DFT results

| Crystal | Space group | Case | Method | Result | measured |
|---|---|---|---|---|---|
| orthorhombic strontium hafnium oxide (SrHfO3) | Pnma, no. 62 | substitutional Ta impurity at the Hf site, x_Ta = 25% | DFT (r2SCAN) | cell parameter a 5.764 Å; unit-cell edge length b 8.143 Å; c 5.755 Å; mean dopant–neighbour distance over the 6 closest atoms 2.024 Å; volumetric strain based on volume per atom -1.085 % | - |
| tetragonal Hf3ZrO8 | P-42m, no. 111 | - | DFT (r2SCAN) | cell parameter a 5.051 Å; c 5.186 Å | - |
| Pt5Rh3 | I4/mmm | - | DFT (PBEsol) | cell parameter a 5.471 Å; c 7.725 Å | - |
| rhombohedral gallium(III) phosphide (GaP) | R-3m, no. 166 | substitutional Si impurity at the P site, +0.75% biaxial strain in the (0001) plane, 1/14 doping | DFT (PBEsol) | cell parameter a 3.856 Å; c 19.11 Å; mean dopant–neighbour distance over the 4 closest atoms 2.353 Å; volumetric strain based on volume per atom 0.424 % | - |
| orthorhombic FeCoPd2 | Pmmm, no. 47 | substitutional Cu impurity at the Fe site, sublattice concentration 1/8 | DFT (PBE) | cell parameter a 2.696 Å; unit-cell edge length b 3.747 Å; c 5.397 Å; mean dopant–neighbour distance over the 12 closest atoms 2.699 Å; volumetric strain based on volume per atom -0.033 % | - |
| TaWN2 | Imm2 | - | DFT (PBE) | cell parameter a 2.918 Å; unit-cell edge length b 11.55 Å; c 5.037 Å | - |
| wurtzite indium(III) nitride | - | substitutional Eu impurity at the In site, x_Eu = 25% | DFT (PBE) | cell parameter a 3.647 Å; c 5.888 Å; mean dopant–neighbour distance over the 4 closest atoms 2.292 Å; volumetric strain based on volume per atom 5.339 % | - |
| monoclinic NbWTe4 | Cm, no. 8 | - | PBE+D3(BJ) | cell parameter a 13.51 Å; unit-cell edge length b 3.588 Å; c 6.194 Å; ρ 8.813 g/cm3; avg. NN distance r_NN 2.732 Å; interaxial angle β in the conventional cell 98.89 degrees | - |
| monoclinic Ge4SSe3 | Pm, no. 6 | - | rev-vdW-DF2 | cell parameter a 4.371 Å; unit-cell edge length b 3.843 Å; c 10.93 Å; interaxial angle β in the conventional cell 90.32 degrees | - |
| monoclinic AlBN2 | Cm, no. 8 | - | rev-vdW-DF2 | cell parameter a 10.88 Å; unit-cell edge length b 2.742 Å; c 7.653 Å | - |
| rhombohedral ScInN2 | R-3m, no. 166 | - | DFT (PBE) | cell parameter a 3.286 Å; c 15.77 Å; ρ 6.346 g/cm3; avg. NN distance r_NN 2.288 Å; shortest interatomic distance 2.268 Å | - |
| monoclinic LiAuI4 | P21/c, no. 14 | - | PBE+D3(BJ) | cell parameter a 7.056 Å; unit-cell edge length b 4.263 Å; c 14.29 Å | a = 7.1, b = 4.339 Å (diffraction, on the paper's own axes) |
| MgHg2 | C2/m | - | DFT (PBEsol) | cell parameter a 11.37 Å; unit-cell edge length b 3.301 Å; c 7.049 Å; ρ 11.18 g/cm3; avg. NN distance r_NN 2.954 Å; interaxial angle β in the conventional cell 107.2 degrees | - |
| monoclinic IrPtNi2Si4 | Pm, no. 6 | -1% biaxial strain in the (100) plane, indexed on the ordered cell | DFT (PBE) | cell parameter a 5.384 Å; unit-cell edge length b 3.459 Å; c 5.816 Å | - |
| trigonal NbReS3Te | P3m1, no. 156 | substitutional Bi impurity at the Te site, sublattice concentration 1/4 | PBE+D3(BJ) | cell parameter a 3.286 Å; c 12.13 Å; mean dopant–neighbour distance over the 3 closest atoms 2.927 Å; volumetric strain based on volume per atom 0.839 % | - |
| rhombohedral Co3InPbS2 | R-3m, no. 166 | - | DFT (PBEsol) | cell parameter a 5.294 Å; c 13.47 Å | - |
| TiSiC2 | P3m1 | Al substituting for Si (site 4 of 4), 1 in 12 | DFT (r2SCAN) | cell parameter a 3.192 Å; c 21.38 Å; mean dopant–neighbour distance over the 4 closest atoms 2.029 Å; volumetric strain based on volume per atom 0.757 % | - |
| CdO | P42/mmc | - | DFT (PBE) | cell parameter a 3.356 Å; c 5.915 Å; ρ 6.402 g/cm3; avg. NN distance r_NN 2.237 Å; average bond length from Cd to its 4 closest atoms 2.237 Å | CdO (cubic, Fm-3m): density = 8150 kg/m³ (298 K) |
| monoclinic Hf2Zr2Se5Te3 | Pm, no. 6 | - | PBE+D3(BJ) | cell parameter a 9.084 Å; unit-cell edge length b 3.766 Å; c 9.094 Å; ρ 7.035 g/cm3; avg. NN distance r_NN 2.716 Å; interaxial angle β in the conventional cell 92.12 degrees | - |
| orthorhombic AuCuSn2 | Pnnm, no. 58 | - | DFT (PBE) | cell parameter a 5.322 Å; unit-cell edge length b 7.405 Å; c 4.378 Å; ρ 9.586 g/cm3; avg. NN distance r_NN 2.717 Å; shortest interatomic distance 2.661 Å | - |
| PbCdSeTe | R3m | P substituting for Te, under +3% of biaxial strain in the (0001) plane (on the ordered crystal's own axes), 1 in 7 | DFT (PBEsol) | cell parameter a 4.401 Å; c 19.83 Å; mean dopant–neighbour distance over the 6 closest atoms 2.791 Å; volumetric strain based on volume per atom -1.742 % | - |
| orthorhombic Fe2PtPd | Pmmm, no. 47 | - | DFT (PBEsol) | cell parameter a 2.675 Å; unit-cell edge length b 3.714 Å; c 5.353 Å; ρ 12.90 g/cm3; avg. NN distance r_NN 2.649 Å; shortest interatomic distance 2.647 Å | - |
| rhombohedral Ge3Si3N8 | R3, no. 146 | substitutional Ga impurity at the Si site, sublattice concentration 1/6 | DFT (PBE) | cell parameter a 9.530 Å; c 5.836 Å; mean dopant–neighbour distance over the 4 closest atoms 1.942 Å; volumetric strain based on volume per atom 2.211 % | - |
| cubic nickel disilicide (NiSi2) | Fm-3m, no. 225 | - | DFT (LDA) | cell parameter a 5.358 Å | a = 5.41 Å (C1 (CaF2 type)) |